rhombohedral lanthanum gallate, +3.6% (0001) biaxial strain
functional: AM05
computed lowest direct bandgap: 3.033 eV
experiment: unstrained LaGaO3 (Pnma): band gap 4.4 eV

cristobalite-type PNO (I212121, no. 24), (010) in-plane biaxial strain of -3%, no out-of-plane cell relaxation
functional: HSEsol
computed lowest direct bandgap: 7.103 eV

MgCdSe2 (R3m, no. 160)
functional: DD-r2SCANH
computed lowest direct bandgap: 2.774 eV

KPSSe2 (Immm, no. 71)
functional: DFT (PBEsol)
computed lowest direct bandgap: 0.896 eV

CsNO3 (Pmmn)
functional: DSH
computed lowest direct bandgap: 8.755 eV

Ba3In2As3P (C2, no. 5), at p = 1 GPa
functional: hybrid DFT (HSE06)
computed lowest direct bandgap: 1.538 eV

Hg2Zn3S3Se2 (R3m, no. 160)
functional: HISS+SOC
computed lowest direct bandgap: 1.220 eV
directionally averaged hole effective mass (harmonic mean): 0.300 m_e

CdMgSSe (Cm, no. 8)
functional: B3PW91
computed lowest direct bandgap: 2.980 eV

Sc5GaN6 (Pmmm, no. 47), with the lattice vectors of Sc5InN6
functional: DD-RSH-CAM
computed lowest direct bandgap: 1.583 eV

AgHg2AlSe3S (Cm, no. 8)
functional: evGW@r2SCAN
computed lowest direct bandgap: 0.993 eV

B5N4P (I-4, no. 82), under uniaxial strain of +2.4% in the [001] direction
functional: GFN1-xTB (tight binding)
computed lowest direct bandgap: 6.070 eV

MgBiO3 (R-3, no. 148)
functional: r2SCAN+D4
computed lowest direct bandgap: 1.518 eV

BeCdZn2O4 (R3m, no. 160)
functional: DFT (PBEsol)
computed lowest direct bandgap: 0.440 eV

PdTeO4 (C2/c, no. 15)
functional: DSH
computed lowest direct bandgap: 3.147 eV

Ga5AlP4As2 (P3m1, no. 156), under uniaxial strain of +2% in the [11-20] direction
functional: hybrid DFT (HSE06)
computed lowest direct bandgap: 1.502 eV
E_strained − E_unstrained: 3.232 meV per atom
uniaxial stress (tension positive): 2.369 GPa

LuCu2GaS4 (I-4, no. 82)
functional: hybrid DFT (HSE06)
computed lowest direct bandgap: 2.642 eV

In5AlP4Sb2 (P3m1, no. 156), under uniaxial strain of -0.75% in the [1-100] direction
functional: PBE0
remark: doubtful
computed lowest direct bandgap: 0.457 eV

YAgOS (R-3m), on the lattice of YAgOSe
functional: GW (G0W0 from HSE06)
computed lowest direct bandgap: 2.119 eV

K4CdP2 (R-3m)
functional: M06-2X
computed lowest direct bandgap: 2.966 eV

Al5P2Sb3 (I-4m2)
functional: HISS
computed lowest direct bandgap: 1.621 eV

KAlSeTe (I212121)
functional: hybrid DFT (HSE06)
computed lowest direct bandgap: 3.363 eV

Ge3Si (P-4m2, no. 115), at p = 6 GPa
functional: hybrid DFT (HSE06)
computed lowest direct bandgap: 1.183 eV

RbK3Zn2Se4 (Cm, no. 8)
functional: DFT (LDA)
computed lowest direct bandgap: 2.155 eV

ScAl2N3 (I-4m2, no. 119), under uniaxial strain of +2% in the [001] direction
functional: hybrid DFT (HSE06)
computed lowest direct bandgap: 3.584 eV

Mo3S3Se2Te (Cm, no. 8), -0.75% (001) biaxial strain
functional: SCAN0
computed lowest direct bandgap: 2.756 eV

InGa2PSb2 (Cm, no. 8)
functional: hybrid DFT (HSE06)
computed lowest direct bandgap: 0.457 eV

In2Al3N5 (R-3m, no. 166), under uniaxial strain of +1% in the [11-20] direction
functional: SCAN+rVV10
computed lowest direct bandgap: 2.784 eV

Cs2Cd2SSe2 (C2/m, no. 12), +1% (100) biaxial strain
functional: evGW@r2SCAN
computed lowest direct bandgap: 3.016 eV

NaCl-type sodium bromide, sheared by +3.38% between the [110] and [001] axes
functional: DFT (r2SCAN)
computed lowest direct bandgap: 4.908 eV
experiment: unstrained NaBr (Fm-3m): band gap 7.1 eV

Sc2H2O2SeS (Pm, no. 6)
functional: DFT (LDA)
computed lowest direct bandgap: 1.627 eV

CaZn3O4 (R-3m, no. 166)
functional: DFT (PBEsol)
computed lowest direct bandgap: 1.712 eV

Fr2KBiH2F4 (I4/mmm)
functional: MS-PBEl
computed lowest direct bandgap: 2.979 eV